Calculated properties

spinel CdRh2O4
functional: r2SCAN
atomic volume: 12.2 Å³ per atom

Mg5Pd5Sb (space group Pmm2)
functional: r2SCAN+rVV10
atomic volume: 17.1 Å³ per atom

wurtzite boron bismuthide
functional: r2SCAN+rVV10
atomic volume: 20.4 Å³ per atom

KSr2As (space group R-3m)
functional: r2SCAN+rVV10
atomic volume: 51.1 Å³ per atom

Pb4La4Ti7O24 (space group I4/mmm)
functional: r2SCANh
atomic volume: 12.9 Å³ per atom

CAsOF7 (space group P2_1/c)
functional: rev-vdW-DF2
atomic volume: 14.1 Å³ per atom

La2YMg2 (space group R-3m)
functional: r2SCAN
atomic volume: 31.3 Å³ per atom

aluminium selenide (space group R-3c)
functional: r2SCAN
atomic volume: 20.5 Å³ per atom
measured: Al2Se3 (Cc): volume 24.63 Å³/atom (diffraction)

germanium(IV) sulfide (space group P4_2/nmc)
functional: optB86b-vdW
atomic volume: 22.7 Å³ per atom
measured: GeS2 (I-42d): volume 22.88 Å³/atom (diffraction)

α-manganese(II) sulfate
functional: r2SCAN+U
atomic volume: 12.1 Å³ per atom
measured: volume 12.09 Å³/atom (diffraction)

MnPd2 (space group Pnma)
functional: r2SCAN
atomic volume: 14.9 Å³ per atom

AlGeSi3Te (space group R-3m)
functional: r2SCAN+rVV10
atomic volume: 23.8 Å³ per atom

In8PbSb (space group P4/m)
functional: r2SCAN
atomic volume: 27.2 Å³ per atom

PaFeBi (space group F-43m)
functional: r2SCAN
atomic volume: 22.7 Å³ per atom

CaFeH3 (space group Pm-3m)
functional: r2SCAN
atomic volume: 8.6 Å³ per atom

AcHO (space group F-43m)
functional: r2SCAN
atomic volume: 17.1 Å³ per atom

CsPrS2 (space group R-3m)
functional: r2SCAN+rVV10
atomic volume: 31.4 Å³ per atom

InAlS3 (space group P6_1)
functional: r2SCAN
atomic volume: 23.8 Å³ per atom

HfW24O50 (space group P3)
functional: r2SCAN
atomic volume: 10.9 Å³ per atom

RbNaAl2(CN2)4 (space group P21212)
functional: r2SCAN
atomic volume: 12.0 Å³ per atom

Ba8Fe7GaSi4O28 (space group P1)
functional: r2SCAN+U
atomic volume: 15.5 Å³ per atom

ilmenite-type lithium tantalate (space group R-3)
functional: PBE0
atomic volume: 11.2 Å³ per atom
measured: LiTaO3 (R3c): volume 10.57 Å³/atom (293 K, diffraction)

CdGeTe2 (space group P3m1)
functional: r2SCAN+rVV10
atomic volume: 30.7 Å³ per atom

InGaTe3Se2 (space group Cm)
functional: r2SCAN
atomic volume: 33.7 Å³ per atom

Li2La3Ga2Ge3O5 (space group R-3m)
functional: r2SCAN
atomic volume: 17.0 Å³ per atom

Nb5V2Si (space group I4/mcm)
functional: r2SCAN
atomic volume: 16.4 Å³ per atom

Na2HgGeS4 (space group Pmn21)
functional: r2SCAN
atomic volume: 25.4 Å³ per atom

Li3UF6 (space group Cmcm)
functional: r2SCAN+U
atomic volume: 10.6 Å³ per atom

Ni5Ir (space group C2/m)
functional: r2SCAN
atomic volume: 11.3 Å³ per atom

ScZr2B2N2 (space group R-3m)
functional: optB86b-vdW
atomic volume: 11.0 Å³ per atom

potassium ferrate(V) (space group P2_12_12_1)
functional: r2SCAN+U
atomic volume: 16.9 Å³ per atom
measured: K3FeO4 (Pnma): volume 17.15 Å³/atom (diffraction)

SrCu2O3 (space group Cmmm)
functional: r2SCAN+U
atomic volume: 13.2 Å³ per atom